Calculated properties

LDA predicts that BiIn2SbO8 (space group Immm, no. 71) (remark: doubtful: it includes the strain energy of another functional's geometry) has a formation enthalpy of -1.6 eV per atom.
HSE06+D3 gives In2AlTeSe2 (space group Cm) (-1% biaxial strain in the (001) plane) an a-axis length of 20.75 Å, a length of lattice vector b of 3.986 Å, a cell length c of 9.055 Å, a volumetric mass density of 4.984 g/cc, a ⟨dNN⟩ of 2.604 Å and a min. In–1NN distance of 2.609 Å.
PET-MAD-S 1.6 (machine-learned potential) predicts that K2MgBr2Cl2 (space group I4/mmm) has a wavenumber of the lowest-lying optical phonon at the Brillouin zone centre (negative if imaginary) of 60.18 cm-1.
DD-PBE0 gives ordered Cs0.5Rb0.5HCl2 (space group I422, no. 97) (at 0.5 GPa) a computed Eg^dir of 8.603 eV.
GAM gives HoSe (space group I4/mmm, no. 139) a volume of 28 Å³ per atom. Experiment gives HoSe (Fm-3m) a volume of 22.91 Å³/atom (diffraction).
MACE-MPA-0 (machine-learned potential) predicts that Cu2Pt9Cr (space group P4/mmm, no. 123) has a B0 of 224 GPa.
SCAN predicts that SnZr3HfO10 (space group R3m, no. 160) has a computed E_gap of 3.4 eV.
r2SCAN predicts that CoLu (space group Cmcm, no. 63) has a volumetric mass density of 10.53 g/cc, a ⟨dNN⟩ of 2.507 Å, an a-axis length of 3.971 Å, a length of lattice vector b of 9.860 Å, a cell length c of 3.768 Å and an average of the 7 shortest interatomic distances from the Lu site of 2.865 Å.
r2SCAN predicts that Sr2Ca2MgCdP4 (space group Cm) (+2% uniaxial strain along [100], other dimensions held) has a ⟨dNN⟩ of 2.766 Å, a min. Sr–1NN distance of 3.080 Å and a distance from Sr to its farthest first-shell neighbor of 3.266 Å.
rMS-RPBEl predicts that ScLuSi (space group I4/mmm, no. 139) has a D(E) averaged from about 0.2 eV below to about 0.2 eV above EF of 1.065 states/eV per atom.
r2SCAN predicts that NiO (space group P3m1, no. 156) has a computed E_gap of 0.0 eV. In experiments on NiO (rock salt, Fm-3m), the band gap is 3.7 eV.
PET-OMat-S (machine-learned potential) predicts that Sn3Mg4 (space group Immm, no. 71) (remark: without LO-TO splitting) has an ω_max(Γ) of 222 cm-1.
r2SCAN predicts that PMCA Ag2ZnSnS4 (space group P-42m) (P-42m order with 67% unlike pairs) has an energy relative to the ordered P-42c structure of 7.611 meV atom⁻¹.
r2SCAN predicts that Cu3AlTi (space group R3m, no. 160) (R3m order with 57% unlike pairs) has a D(E) averaged from about 0.4 eV below to about 0.4 eV above EF of 0.528 states/eV per atom, a spin polarization near EF of 27.66 % and a largest on-site spin moment of 0.376 μ_B.
PBEsol predicts that Pd5Pt6Co (space group Cmmm, no. 65) (on the lattice of CoPt6Ni5) has a D(E) averaged from about 0.4 eV below to about 0.4 eV above EF of 1.276 states/eV per atom, a spin polarization near EF of -13.88 % and a largest on-site spin moment of 1.832 μ_B.
LDA predicts that InZn3Ca (space group I4mm, no. 107) has a computed E_gap of 0.0 eV.
r2SCAN predicts that alpha-FeBiO3 has a computed E_gap of 1.9 eV.
MACE-MPA-0 (machine-learned potential) predicts that Mo3Ru3AgAl (space group Pmm2) (+3% shear strain between [010] and [001]) has an E_strain of 1.646 meV atom⁻¹ and a shearing stress of 1.188 GPa.
HSE06 predicts that CoSr2H5 (space group I4mm, no. 107) (on the lattice of Sr2IrH5) has a computed E_gap of 0.9 eV.
PET-OMat-S (machine-learned potential) gives ordered Cs0.5K0.5Te0.5Se0.5 (space group P3m1, no. 156) a wavenumber of the lowest-lying optical phonon at the Brillouin zone centre (negative if imaginary) of 42.38 cm-1.
SCAN+rVV10 predicts that CoIn3Ni4 (space group P4/mmm) has a D(E) averaged from about 0.2 eV below to about 0.2 eV above EF of 0.609 states/eV per atom, a spin polarization near EF of -33.25 % and a largest on-site spin moment of 2.020 μ_B.
PBEsol gives Au4Pt4Zr (space group I4/mmm, no. 139) a D(E) averaged from about 0.2 eV below to about 0.2 eV above EF of 0.279 states/eV per atom.
AM05 gives NiZrGe4 (space group P4/mmm, no. 123) a computed E_gap of 0.0 eV.
PBEsol predicts that Nb6C5P (space group P-31m, no. 162) has a volume of 12 Å³ per atom.